Na₂CuO₂ (#139) by SevenNet-l3i5 (machine-learned potential) (remark: without LO-TO splitting) -> ω_max(Γ) 738 1/cm
CsCl-type RbI by DFT-PBEsol (remark: without LO-TO splitting) -> ω_max(Γ) 62 1/cm [expt.: RbI (Fm-3m): highest zone-centre phonon = 76 cm⁻¹ (film, far-infrared transmission)]